Simulation summary

## Ca4HIN2 (R-3m, #166)
optB88-vdW results
average electron effective mass: 0.81 m_e

## F3O3Rb3W (R3, #146), +4.5% shear strain between [1-100] and [11-20]
HISS results
calculated Eg: 6.92 eV

## S3SbSc (R3c, #161)
r2SCAN results
calculated density: 3.562 g cm⁻³
average nearest-neighbor distance ⟨dNN⟩: 2.544 angstrom
cell parameter a: 6.855 angstrom
c-axis length: 18.07 angstrom
⟨d⟩ from the Sb site to its 6 NNs: 2.816 angstrom

## gallium monosulfide (GaS) (Pnnm, #58), +2% uniaxial strain along [100]
PBEsol results
εs: 11.2
experimental value: unstrained GaS (P63/mmc): static permittivity = 8.63 (average over crystal directions)

## intermetallic Mg2Pd3Ga (P-3m1, #164), on the lattice of Mg2Pd3Sn
optB88-vdW results
density of states within about 0.2 eV of the Fermi energy: 0.415 states/eV per atom

## SnPb4SeTe4 (C2/m)
PET-OMat-S (machine-learned potential) results
compression modulus: 39 GPa

## D022-GaMn3, -1% uniaxial strain along [001]
optB88-vdW results
density of states within about 0.2 eV of the Fermi energy: 0.816 states/eV per atom
⟨vF⟩: 2.797 10⁵ m/s
spin polarization ratio near the Fermi energy: -54.20 %
maximum spin magnetic moment on a single atom: 2.897 Bohr magnetons
experimental value: unstrained GaMn3 (I4/mmm): ordered moment = 3 μB (powder, for Mn, neutron diffraction)

## Ag2PbSeTe2 (Cmc2_1, #36)
HSE06 results
cell volume per atom: 32.9 A^3/atom

## MgSe3Sn2TeZn (Cm, #8)
HSE06 results
calculated Eg: 1.31 eV

## magnesium metastannate (MgSnO3) (P2_1/m, #11), -1.6% uniaxial strain along [010]
rigid-ion Morse (force field) results
lowest zone-center optical phonon frequency (negative if imaginary): 96.09 cm-1

## Sn3MgO4 (Amm2)
rVV10 results
average electron effective mass: 0.34 m_e

## 4H-Ag (P63/mmc), +2% biaxial strain in the (0001) plane, other dimensions held
LDA results
remark: without LO-TO splitting
ω_max(Γ): 178 cm-1

## zinc tantalum nitride ZnTa2N4 (Fd-3m, #227)
MACE-MPA-0 (machine-learned potential) results
remark: without LO-TO splitting
ω_max(Γ): 658 cm-1

## Gd3Na2InS6 (C2/m)
PBEsol results
lowest zone-center optical phonon frequency (negative if imaginary): 66.98 cm-1

## tantalum molybdenum arsenide TaMoAs2 (Imm2, #44)
PBEsol results
remark: without LO-TO splitting
ω_max(Γ): 288 cm-1

## intermetallic Y2PtCu (Fm-3m, #225)
PET-OMAD-S (machine-learned potential) results
aggregate compressional wave velocity VP: 4.128 km/s
isotropic aggregate VS: 2.123 km/s
elastic Debye temperature θD: 260.0 K

## Br5IInNa2Y (P1, #1)
PBEsol results
elastic Debye temperature θD: 119.6 K

## barium metastannate (BaSnO3) (R-3c, #167), on the lattice of PbSnO3
PBEsol results
average nearest-neighbor distance ⟨dNN⟩: 2.195 angstrom
⟨d⟩ from the Ba site to its 3 NNs: 2.831 angstrom

## chalcopyrite-type N2NaP
PBEsol results
remark: without LO-TO splitting
ω_max(Γ): 1087 cm-1

## lead mercury sulfide PbHg3S4 (I-42m, #121)
r2SCAN results
orientationally averaged electronic relative permittivity εr,∞: 7.725
n_avg (long-wavelength limit, mean over directions): 2.779

## BeZnO2 (I-42d), +1.5% biaxial strain in the (100) plane, other dimensions held
HSE06+BSE results
index of refraction n at a wavelength of 589 nm accounting for electron-hole attraction: 1.972

## intermetallic ScPtSn (F-43m, #216)
MS-PBEl results
cell volume per atom: 21.7 A^3/atom
experimental value: ScPtSn (P-62c): volume = 19.13 Å³/atom (diffraction)

## hafnium zirconium vanadium nitride Hf2ZrVN2 (Pm, #6)
SevenNet-l3i5 (machine-learned potential) results
compression modulus: 195 GPa

## intermetallic MoIrZn (P4mm, #99)
LDA results
cell volume per atom: 13.8 A^3/atom

## intermetallic RuIn3 (P4_2/mnm, #136), +2% biaxial strain in the (110) plane
r2SCAN results
remark: without LO-TO splitting
ω_max(Γ): 253 cm-1

## tricopper diphosphide (Cu3P2) (P-4m2, #115)
MACE-MPA-0 (machine-learned potential) results
lowest zone-center optical phonon frequency (negative if imaginary): 49.06 cm-1

## intermetallic Cu2AuIn (P4/mmm, #123)
LAK results
E_form: -0.04 eV per atom

## cadmium mercury zinc selenide CdHgZn2Se4 (R3m, #160)
r2SCAN results
lowest zone-center optical phonon frequency (negative if imaginary): 21.67 cm-1

## BaPdO3 (C2/m)
PBEsol results
E_form: -1.56 eV per atom

## cesium rubidium iodide Cs2RbI3 (P-3m1, #164)
mBEEF results
average electron effective mass: 0.39 m_e

## BGa4N6Y (P3m1, #156)
r2SCAN results
reciprocal of the direction-averaged inverse hole effective mass: 1.143 m_e

## Rh3PtAl4 (Pmmm)
HSE12 results
calculated Eg: 0.00 eV